Q: What does DFT-LDA give for rubidium monosilicide (RbSi) [#156]?
A: The volume is 34.4 Å³ per atom.
Experiment gives RbSi (P-43n) a volume of 34.66 Å³/atom (293 K, diffraction).

Task: estimate the GGA-PBEsol result for MgHg<sub>3</sub>Se<sub>4</sub> [#215].
Answer: volume 28.3 Å³ per atom

Q: What does r2SCAN+D3(BJ)-ATM give for TiTaCu4 [Immm]?
A: The volume is 13.0 Å³ per atom.

Q: What does r²SCAN give for Ti2FeH2 [I4/mmm]?
A: The volume is 9.4 Å³ per atom.

Task: estimate the MACE-MPA-0+D3(BJ) (machine-learned potential) result for copper aluminum sulfide (CuAlS<sub>2</sub>) [#6] (at 0.5 gigapascals).
Answer: volume 17.6 Å³ per atom
In the lab, CuAlS2 (I-42d) at ambient pressure shows a volume of 18.57 Å³/atom (diffraction).

Task: estimate the r2SCAN+rVV10 result for Pb2Zn2Se3Te [Cm].
Answer: volume 28.3 Å³ per atom

Q: What does vdW-DF2 give for KYSe<sub>2</sub> [#12]?
A: The volume is 31.3 Å³ per atom.

Task: estimate the HSE result for AgCu<sub>2</sub>AlO<sub>4</sub> [#121].
Answer: volume 11.4 Å³ per atom

Q: What does GGA-PBEsol give for Sr4NiPtCu2P4 [Imm2] (-1% biaxial strain in the (001) plane)?
A: The volume is 19.9 Å³ per atom.

Q: What does vdW-DF3-opt1 give for B1 hafnium mononitride (uniaxially strained by +1.6% along [111])?
A: The volume is 11.5 Å³ per atom.
Experiment gives unstrained HfN (Fm-3m) a volume of 11.53 Å³/atom (diffraction).

Q: What does r2SCAN+D3(BJ)-ATM give for Ba<sub>2</sub>OsH<sub>6</sub> [#225]?
A: The volume is 14.3 Å³ per atom.

Task: estimate the r²SCAN result for HfTiAu2 [P4mm].
Answer: volume 18.1 Å³ per atom

Q: What does r2SCAN+D3(BJ) give for In<sub>2</sub>Bi<sub>2</sub>Se<sub>5</sub> [#164] (under biaxial strain of -4.5% in the (0001) plane)?
A: The volume is 26.0 Å³ per atom.

Q: What does GGA-PBEsol give for Ta<sub>2</sub>CuAl<sub>3</sub> [#166]?
A: The volume is 14.7 Å³ per atom.

Task: estimate the r2SCAN+SOC result for Zr<sub>2</sub>CO [#166].
Answer: volume 12.7 Å³ per atom

Q: What does PET-OMat-S (machine-learned potential) give for Sc<sub>3</sub>InN<sub>4</sub> [#139] (at 4.5 gigapascals)?
A: The volume is 11.6 Å³ per atom.

Q: What does r²SCAN give for Pt2AuZn3 [P4/mmm] (at 1.5 GPa)?
A: The volume is 14.6 Å³ per atom.

Q: What does HSE give for ZrTiNi<sub>2</sub>Ge<sub>4</sub> [#99] (at 5 gigapascals)?
A: The volume is 14.7 Å³ per atom.

Q: What does rSCAN give for cassiterite (stannic oxide)?
A: The volume is 12.0 Å³ per atom.
Measurements on it find a volume of 11.92 Å³/atom (diffraction).

Task: estimate the PET-OMAD-S (machine-learned potential) result for LaPd<sub>2</sub>Si [#166].
Answer: volume 19.7 Å³ per atom

Task: estimate the r²SCAN result for AgTlSnCl3F3 [P1].
Answer: volume 24.2 Å³ per atom

Task: estimate the GGA-PBEsol result for Sn4SiGe5 [R3m] (at 2 GPa).
Answer: volume 26.2 Å³ per atom

Task: estimate the HSE result for PtNi [R-3m].
Answer: volume 13.6 Å³ per atom

Task: estimate the HSE result for Nb<sub>5</sub>Cr [#65].
Answer: volume 16.8 Å³ per atom